First-principles data

Al2SiCN2 (space group P63mc, no. 186) | a learned potential, harmonic, on a structure that the potential relaxed and DFT didn't | lowest optical phonon at Γ (negative if imaginary) by a learned potential 119 cm⁻¹ | highest phonon at Γ without the LO shift by a learned potential 922 cm⁻¹ | lowest phonon among the waves that double the cell (negative if imaginary) by a learned potential 67 cm⁻¹ | most imaginary phonon (negative, or 0 if there is none) by a learned potential 0 cm⁻¹ | top of the phonon spectrum by a learned potential 1004 cm⁻¹ | mean phonon frequency by a learned potential 558 cm⁻¹
I4O10 (space group P-1, no. 2) | PET-MAD, harmonic (on a structure that the potential relaxed and DFT didn't) | lowest optical phonon at Γ (negative if imaginary) by a learned potential 56 cm⁻¹ | highest phonon at Γ without the LO shift by a learned potential 859 cm⁻¹ | lowest phonon among the waves that double the cell (negative if imaginary) by a learned potential 14 cm⁻¹ | top of the phonon spectrum by a learned potential 876 cm⁻¹; vs measured: I4O10 (P21/c): highest zone-centre phonon = 834 cm⁻¹ (Raman spectroscopy)
SrMnOF4 (space group P21/m, no. 11) | a learned potential, harmonic, on a structure that the potential relaxed and DFT didn't | lowest optical phonon at Γ (negative if imaginary) by a learned potential -158 cm⁻¹ | highest phonon at Γ without the LO shift by a learned potential 941 cm⁻¹ | lowest phonon among the waves that double the cell (negative if imaginary) by a learned potential -157 cm⁻¹ | most imaginary phonon (negative, or 0 if there is none) by a learned potential -158 cm⁻¹ | top of the phonon spectrum by a learned potential 969 cm⁻¹
TlYSe2 (space group R-3m) | PET-MAD, harmonic (on a structure that the potential relaxed and DFT didn't) | lowest optical phonon at Γ (negative if imaginary) by a learned potential 23 cm⁻¹ | highest phonon at Γ without the LO shift by a learned potential 229 cm⁻¹ | lowest phonon among the waves that double the cell (negative if imaginary) by a learned potential 13 cm⁻¹ | most imaginary phonon (negative, or 0 if there is none) by a learned potential 0 cm⁻¹ | top of the phonon spectrum by a learned potential 231 cm⁻¹ | mean phonon frequency by a learned potential 104 cm⁻¹
Mg10O10S (space group P2, no. 3) | a learned potential, harmonic, on a structure that the potential relaxed and DFT didn't | lowest optical phonon at Γ (negative if imaginary) by a learned potential 36 cm⁻¹ | highest phonon at Γ without the LO shift by a learned potential 751 cm⁻¹ | lowest phonon among the waves that double the cell (negative if imaginary) by a learned potential 8 cm⁻¹ | most imaginary phonon (negative, or 0 if there is none) by a learned potential 0 cm⁻¹ | top of the phonon spectrum by a learned potential 777 cm⁻¹ | mean phonon frequency by a learned potential 403 cm⁻¹
BaPoTeO6 (space group P-6c2, no. 188) | PET-MAD, harmonic (on a structure that the potential relaxed and DFT didn't) | lowest optical phonon at Γ (negative if imaginary) by a learned potential -80 cm⁻¹ | highest phonon at Γ without the LO shift by a learned potential 665 cm⁻¹ | lowest phonon among the waves that double the cell (negative if imaginary) by a learned potential -64 cm⁻¹ | most imaginary phonon (negative, or 0 if there is none) by a learned potential -80 cm⁻¹ | top of the phonon spectrum by a learned potential 666 cm⁻¹
Ba3Hg2Cd6Zn4 (space group I4/mmm, no. 139) | PET-MAD, harmonic (on a structure that the potential relaxed and DFT didn't) | lowest optical phonon at Γ (negative if imaginary) by a learned potential 30 cm⁻¹ | highest phonon at Γ without the LO shift by a learned potential 143 cm⁻¹ | lowest phonon among the waves that double the cell (negative if imaginary) by a learned potential 16 cm⁻¹ | most imaginary phonon (negative, or 0 if there is none) by a learned potential 0 cm⁻¹ | top of the phonon spectrum by a learned potential 153 cm⁻¹ | mean phonon frequency by a learned potential 83 cm⁻¹
NaNiF3 (space group R3, no. 146) | a learned potential, harmonic, on a structure that the potential relaxed and DFT didn't | lowest optical phonon at Γ (negative if imaginary) by a learned potential 40 cm⁻¹ | highest phonon at Γ without the LO shift by a learned potential 528 cm⁻¹ | lowest phonon among the waves that double the cell (negative if imaginary) by a learned potential 18 cm⁻¹ | most imaginary phonon (negative, or 0 if there is none) by a learned potential 0 cm⁻¹ | top of the phonon spectrum by a learned potential 561 cm⁻¹ | mean phonon frequency by a learned potential 253 cm⁻¹
Li2AgAsSe4 (space group I-42m, no. 121) | a learned potential, harmonic, on a structure that the potential relaxed and DFT didn't | lowest optical phonon at Γ (negative if imaginary) by a learned potential 28 cm⁻¹ | highest phonon at Γ without the LO shift by a learned potential 394 cm⁻¹ | lowest phonon among the waves that double the cell (negative if imaginary) by a learned potential 26 cm⁻¹ | most imaginary phonon (negative, or 0 if there is none) by a learned potential 0 cm⁻¹ | top of the phonon spectrum by a learned potential 414 cm⁻¹ | mean phonon frequency by a learned potential 194 cm⁻¹
La(SeO4)Br (space group C2/m, no. 12) | a learned potential, harmonic, on a structure that the potential relaxed and DFT didn't | lowest optical phonon at Γ (negative if imaginary) by a learned potential 40 cm⁻¹ | highest phonon at Γ without the LO shift by a learned potential 961 cm⁻¹ | lowest phonon among the waves that double the cell (negative if imaginary) by a learned potential 14 cm⁻¹ | most imaginary phonon (negative, or 0 if there is none) by a learned potential -12 cm⁻¹ | top of the phonon spectrum by a learned potential 1009 cm⁻¹
(H3O)Cl·H2O (space group Pm, no. 6) | PET-MAD, harmonic (on a structure that the potential relaxed and DFT didn't) | lowest optical phonon at Γ (negative if imaginary) by a learned potential 106 cm⁻¹ | highest phonon at Γ without the LO shift by a learned potential 3431 cm⁻¹ | lowest phonon among the waves that double the cell (negative if imaginary) by a learned potential 30 cm⁻¹ | most imaginary phonon (negative, or 0 if there is none) by a learned potential 0 cm⁻¹ | top of the phonon spectrum by a learned potential 3481 cm⁻¹ | mean phonon frequency by a learned potential 1099 cm⁻¹
Rb3KHgSe3 (space group P31c, no. 159) | PET-MAD, harmonic (on a structure that the potential relaxed and DFT didn't) | lowest optical phonon at Γ (negative if imaginary) by a learned potential -22 cm⁻¹ | highest phonon at Γ without the LO shift by a learned potential 180 cm⁻¹ | lowest phonon among the waves that double the cell (negative if imaginary) by a learned potential -18 cm⁻¹ | most imaginary phonon (negative, or 0 if there is none) by a learned potential -22 cm⁻¹ | top of the phonon spectrum by a learned potential 193 cm⁻¹
Pb3HgS4 (space group Amm2) | PET-MAD, harmonic (on a structure that the potential relaxed and DFT didn't) | lowest optical phonon at Γ (negative if imaginary) by a learned potential 13 cm⁻¹ | highest phonon at Γ without the LO shift by a learned potential 352 cm⁻¹ | lowest phonon among the waves that double the cell (negative if imaginary) by a learned potential 6 cm⁻¹ | top of the phonon spectrum by a learned potential 352 cm⁻¹
ordered Cs0.2Rb0.8Br (space group C2/m, no. 12) | PET-MAD, harmonic (on a structure that the potential relaxed and DFT didn't) | lowest optical phonon at Γ (negative if imaginary) by a learned potential 19 cm⁻¹ | highest phonon at Γ without the LO shift by a learned potential 105 cm⁻¹ | lowest phonon among the waves that double the cell (negative if imaginary) by a learned potential 10 cm⁻¹ | most imaginary phonon (negative, or 0 if there is none) by a learned potential 0 cm⁻¹ | top of the phonon spectrum by a learned potential 118 cm⁻¹ | mean phonon frequency by a learned potential 66 cm⁻¹
CuAl2Cl7 (space group C2, no. 5) | PET-MAD, harmonic (on a structure that the potential relaxed and DFT didn't) | lowest optical phonon at Γ (negative if imaginary) by a learned potential 51 cm⁻¹ | highest phonon at Γ without the LO shift by a learned potential 555 cm⁻¹ | lowest phonon among the waves that double the cell (negative if imaginary) by a learned potential 24 cm⁻¹ | most imaginary phonon (negative, or 0 if there is none) by a learned potential 0 cm⁻¹ | top of the phonon spectrum by a learned potential 574 cm⁻¹ | mean phonon frequency by a learned potential 203 cm⁻¹
KB3O5 (space group C2/c, no. 15) | a learned potential, harmonic, on a structure that the potential relaxed and DFT didn't | lowest optical phonon at Γ (negative if imaginary) by a learned potential 35 cm⁻¹ | highest phonon at Γ without the LO shift by a learned potential 1604 cm⁻¹ | lowest phonon among the waves that double the cell (negative if imaginary) by a learned potential 19 cm⁻¹ | most imaginary phonon (negative, or 0 if there is none) by a learned potential 0 cm⁻¹ | top of the phonon spectrum by a learned potential 1614 cm⁻¹ | mean phonon frequency by a learned potential 637 cm⁻¹
LiMnGeF7 (space group Pnn2, no. 34) | a learned potential, harmonic, on a structure that the potential relaxed and DFT didn't | lowest optical phonon at Γ (negative if imaginary) by a learned potential 27 cm⁻¹ | highest phonon at Γ without the LO shift by a learned potential 705 cm⁻¹ | lowest phonon among the waves that double the cell (negative if imaginary) by a learned potential 17 cm⁻¹ | most imaginary phonon (negative, or 0 if there is none) by a learned potential 0 cm⁻¹ | top of the phonon spectrum by a learned potential 710 cm⁻¹ | mean phonon frequency by a learned potential 319 cm⁻¹
Mn2BeB2 (space group P4/mbm, no. 127) | a learned potential, harmonic, on a structure that the potential relaxed and DFT didn't | lowest optical phonon at Γ (negative if imaginary) by a learned potential 218 cm⁻¹ | highest phonon at Γ without the LO shift by a learned potential 902 cm⁻¹ | lowest phonon among the waves that double the cell (negative if imaginary) by a learned potential 180 cm⁻¹ | most imaginary phonon (negative, or 0 if there is none) by a learned potential 0 cm⁻¹ | top of the phonon spectrum by a learned potential 902 cm⁻¹ | mean phonon frequency by a learned potential 476 cm⁻¹
Sb2S3 (space group Cm) | a learned potential, harmonic, on a structure that the potential relaxed and DFT didn't | lowest optical phonon at Γ (negative if imaginary) by a learned potential 7 cm⁻¹ | highest phonon at Γ without the LO shift by a learned potential 363 cm⁻¹ | lowest phonon among the waves that double the cell (negative if imaginary) by a learned potential -11 cm⁻¹ | most imaginary phonon (negative, or 0 if there is none) by a learned potential -11 cm⁻¹ | top of the phonon spectrum by a learned potential 366 cm⁻¹
Sr2CdZrO5 (space group Ima2) | PET-MAD, harmonic (on a structure that the potential relaxed and DFT didn't) | lowest optical phonon at Γ (negative if imaginary) by a learned potential 32 cm⁻¹ | highest phonon at Γ without the LO shift by a learned potential 798 cm⁻¹ | lowest phonon among the waves that double the cell (negative if imaginary) by a learned potential 31 cm⁻¹ | most imaginary phonon (negative, or 0 if there is none) by a learned potential 0 cm⁻¹ | top of the phonon spectrum by a learned potential 799 cm⁻¹ | mean phonon frequency by a learned potential 273 cm⁻¹
Rb2FeO(PO4) (space group Cc) | PET-OMat, harmonic (on a structure that the potential relaxed and DFT didn't) | lowest optical phonon at Γ (negative if imaginary) by a learned potential 28 cm⁻¹ | highest phonon at Γ without the LO shift by a learned potential 1101 cm⁻¹ | lowest phonon among the waves that double the cell (negative if imaginary) by a learned potential -33 cm⁻¹ | most imaginary phonon (negative, or 0 if there is none) by a learned potential -33 cm⁻¹ | top of the phonon spectrum by a learned potential 1128 cm⁻¹
KAg3SrC6N6 (space group Pmmm) | a learned potential, harmonic, on a structure that the potential relaxed and DFT didn't | lowest optical phonon at Γ (negative if imaginary) by a learned potential -24 cm⁻¹ | highest phonon at Γ without the LO shift by a learned potential 2220 cm⁻¹ | lowest phonon among the waves that double the cell (negative if imaginary) by a learned potential -67 cm⁻¹ | most imaginary phonon (negative, or 0 if there is none) by a learned potential -67 cm⁻¹ | top of the phonon spectrum by a learned potential 2220 cm⁻¹
Ba3Sc4O9 (space group I4/mmm, no. 139) | PET-MAD, harmonic (on a structure that the potential relaxed and DFT didn't) | lowest optical phonon at Γ (negative if imaginary) by a learned potential 56 cm⁻¹ | highest phonon at Γ without the LO shift by a learned potential 801 cm⁻¹ | lowest phonon among the waves that double the cell (negative if imaginary) by a learned potential 31 cm⁻¹ | most imaginary phonon (negative, or 0 if there is none) by a learned potential 0 cm⁻¹ | top of the phonon spectrum by a learned potential 801 cm⁻¹ | mean phonon frequency by a learned potential 298 cm⁻¹
NdTaO4 (space group Cmc21, no. 36) | a learned potential, harmonic, on a structure that the potential relaxed and DFT didn't | lowest optical phonon at Γ (negative if imaginary) by a learned potential 62 cm⁻¹ | highest phonon at Γ without the LO shift by a learned potential 840 cm⁻¹ | lowest phonon among the waves that double the cell (negative if imaginary) by a learned potential -62 cm⁻¹ | most imaginary phonon (negative, or 0 if there is none) by a learned potential -65 cm⁻¹ | top of the phonon spectrum by a learned potential 929 cm⁻¹